Computed values

Within PBE+D3(BJ), AlGaBAs3 [P63mc] is found to have an enthalpy of formation of 0.17 eV atom⁻¹.
Within r2SCAN+rVV10, AgBiSCl2 [Cmcm] (remark: doubtful: it includes the strain energy of another functional's geometry) is found to have an enthalpy of formation of -0.81 eV atom⁻¹.
Within PBE, Ti2WNbO8 [Cm] (remark: doubtful: it includes the strain energy of another functional's geometry) is found to have an enthalpy of formation of -2.72 eV atom⁻¹.
Within LDA, PtIrSi2 [Pmc21] (remark: doubtful: it includes the strain energy of another functional's geometry) is found to have an enthalpy of formation of -0.75 eV atom⁻¹.
GeBi3SbTe7 [P3m1] was studied in rev-vdW-DF2, where its enthalpy of formation equals -0.18 eV atom⁻¹.
MgGe2TiTe5 [P3m1] was studied in rev-vdW-DF2, where its enthalpy of formation equals -0.37 eV atom⁻¹.
zinc telluride [P63mc] (started as P63mc (form 2)) was studied in AM05, where its enthalpy of formation equals -0.28 eV atom⁻¹. In the lab, ZnTe (F-43m) shows a formation enthalpy of -119.2 kJ/mol, or -0.6177 eV/atom (experimental value from handbooks).
Within LDA, TaNbN2 [Pmm2] (Pmm2 order with 17% unlike pairs) is found to have an enthalpy of formation of -1.80 eV atom⁻¹.
SnHfS4 [P-4m2] was studied in PBEsol, where its enthalpy of formation equals -0.82 eV atom⁻¹.
CaPbSn2O6 [Pmm2] was studied in PBE+D3(BJ), where its enthalpy of formation equals -1.73 eV atom⁻¹.
Ag2BaS2 [P-3m1] was studied in PBE+D3(BJ), where its enthalpy of formation equals -0.95 eV atom⁻¹.
ZnHg4Se5 [I-4m2] was studied in PBE+D3, where its enthalpy of formation equals -0.30 eV atom⁻¹.
Within PBE+D3(BJ), TaWS2Se2 [Pm] is found to have an enthalpy of formation of -0.86 eV atom⁻¹.
Within PBE, Pd2Co2GeSi3 [Pm] is found to have an enthalpy of formation of -0.47 eV atom⁻¹.
RhP4 [Immm] was studied in r2SCAN+rVV10 (remark: doubtful: it includes the strain energy of another functional's geometry), where its enthalpy of formation equals 0.10 eV atom⁻¹.
Sn5S2Se3 [R-3m] was studied in r²SCAN, where its enthalpy of formation equals -0.41 eV atom⁻¹.
Within PBE, Ti3Zr4TaSi8 [Pm] is found to have an enthalpy of formation of -0.80 eV atom⁻¹.
γ′-Fe4C was studied in PBE, where its enthalpy of formation equals 0.09 eV atom⁻¹.
Pd3CoSiGe3 [Pm] was studied in MACE-MPA-0 (machine-learned potential), where its enthalpy of formation equals -0.42 eV atom⁻¹.
Zn4Pb4S7Se [Cm] was studied in PBEsol, where its enthalpy of formation equals -0.59 eV atom⁻¹.
ScInRb2Se4 [I-42m] was studied in PBEsol, where its enthalpy of formation equals -1.17 eV atom⁻¹.
Within MACE-MPA-0 (machine-learned potential), Nb2AsP3 [Cm] is found to have an enthalpy of formation of -0.66 eV atom⁻¹.
Ga3O4Cl [P4/mmm] was studied in MACE-MPA-0 (machine-learned potential), where its enthalpy of formation equals -1.41 eV atom⁻¹.
ScYN2 [Cm] was studied in PET-OMat-S (machine-learned potential), where its enthalpy of formation equals -1.83 eV atom⁻¹.
Within MACE-MPA-0 (machine-learned potential), SnPb2Ge [P-4m2] is found to have an enthalpy of formation of 0.23 eV atom⁻¹.
Within PBE, CoRh2CuAl8 [Cmmm] is found to have an enthalpy of formation of -0.46 eV atom⁻¹.
Cu9CoPt2 [P4/mmm] was studied in MACE-MPA-0 (machine-learned potential), where its enthalpy of formation equals -0.04 eV atom⁻¹.
Ti2SrSnO6 [P4mm] was studied in PBEsol, where its enthalpy of formation equals -2.81 eV atom⁻¹.
Within PBE+D3, PbAg2SiO4 [Pmmm] (remark: doubtful: it includes the strain energy of another functional's geometry) is found to have an enthalpy of formation of -0.85 eV atom⁻¹.
Ag2GaVTe4 [I-4] was studied in PET-OMat-S (machine-learned potential), where its enthalpy of formation equals -0.17 eV atom⁻¹.
Within PBE, V2Nb [P-3m1] is found to have an enthalpy of formation of 0.33 eV atom⁻¹.
rhodium germanide [F-43m] was studied in PET-OMat-S (machine-learned potential), where its enthalpy of formation equals -0.01 eV atom⁻¹. Measurements on RhGe (Pnma) find a formation enthalpy of -110 kJ/mol (by direct synthesis calorimetry).